r2SCAN gives Ag5Au4Zn2 [P-1, No. 2] a magnetic moment of 0.00 μ_B/atom. r2SCAN gives CdInSbTe [R3m, No. 160] a phonon thermal conductivity κph in the direction where it is highest, from the Boltzmann equation with r2SCAN at room temperature of 6.08 W/m·K and an increase in κL from natural abundance to isotopically pure at room temperature in r2SCAN of 1.09 %. r2SCAN predicts that SrGaH5 [Pnma, No. 62] has a mean atomic volume of 12.6 A^3/atom. r2SCAN gives ScHf4C5 [R-3m, No. 166] a formation energy per atom of -0.94 eV atom⁻¹. r2SCAN gives AgAl3As2Te2 [P-4m2, No. 115] a static relative permittivity of 9.9. HSE06+D3 gives Na2NiS2 [Cmc21] a calculated smallest valence-to-conduction band separation at the same k-point of 2.94 eV, a ρ of 3.21 g/cc and an energy relative to competing phases of 29 meV atom⁻¹. r2SCAN gives ScCrTeO6 [P-31c, No. 163] a magnetic moment of 0.00 μ_B/atom. r2SCAN+rVV10 gives La2PbHO [I-4m2, No. 119] a mean atomic volume of 21.9 A^3/atom. HSE06 with spin-orbit coupling where it matters, over all directions predicts that CaIn2P2 [P63/mmc, No. 194] has a conduction-band effective mass of 0.28 m0. r2SCAN+rVV10 predicts that ZnInGaTe4 [I-4] has a mean atomic volume of 31.6 A^3/atom. HSE06 predicts that Bi4Te5S [Cm, No. 8] (remark: without spin-orbit coupling) has a calculated energy gap of 0.71 eV. r2SCAN+rVV10, from the Fermi surface gives Ca4GaSi3 [Pmm2, No. 25] an average Drude plasma frequency of 2.48 eV. AMSET (on r2SCAN's bands) predicts that pyrite-type GeO2 has an electron mobility in the photodiode of 583.0 cm2/V·s and a photodiode hole mobility μh of 10.1 cm2/V·s. r2SCANh predicts that K3B6O10Cl [R3m, No. 160] has a formation energy per atom of -2.58 eV atom⁻¹. r2SCAN predicts that Cu3Sc3Te8 [R-3m, No. 166] has a shear modulus of 13 GPa and an elastic modulus of 36 GPa. r2SCAN predicts that Tc2Fe3Ga3 [Immm, No. 71] has a ρ of 8.94 g/cc, an energy relative to competing phases of 164 meV atom⁻¹, an energy of cohesion of 4.40 eV atom⁻¹ and a DOS at EF of 0.71 per eV per atom. HSEsol predicts that Sr2MgSb2 [Cmc21, No. 36] has a static relative permittivity of 14.2. r2SCAN+rVV10 gives Cd2ZnSe3 [Imm2, No. 44] a ρ of 5.55 g/cc, an energy relative to competing phases of 7 meV atom⁻¹ and an energy of cohesion of 2.82 eV atom⁻¹. HSE06 predicts that Cu2InGaTe4 [I-4, No. 82] has a calculated smallest valence-to-conduction band separation at the same k-point of 1.22 eV. When Cu2InGaTe4 (alloy, I-42d) is measured, the band gap is 1.27 eV (film, optical absorption). HSE06 gives La3Sc2Ga3O12 [Ia-3d] a calculated energy gap of 5.02 eV. r2SCANh, of the electrons alone, at long wavelengths gives orthorhombic BaNb2O6 [C2221, No. 20] a linear birefringence of 0.089 and an index of refraction (n) of 2.145. Boltzmann equation in r2SCAN predicts that PtSi3P2 [P1] has a relative coherence contribution to the lattice thermal conductivity at room temperature (BTE, r2SCAN) of 0.20 %, an anisotropy factor κ_lat(max)/κ_lat(min) at room temperature from the BTE with the r2SCAN meta-GGA of 1.19, a lattice thermal conductivity along the least conductive direction at room temperature (BTE, r2SCAN) of 25.40 W/m·K, a mean ratio of phonon line width to phonon frequency at room temperature (DFT-BTE, r2SCAN) of 0.34 % and a r2SCAN direction-averaged lattice thermal conductivity κL at room temperature of 28.24 W/m·K. r2SCAN predicts that HgCd2S3 [Cc, No. 9] has an electronic part of the relative permittivity at the r²SCAN level of 6.58. anisotropic Eliashberg theory in PBEsol gives Nb3WSe8 [Pm, No. 6] a Tc obtained by solving the anisotropic Eliashberg equations of 16.6 K.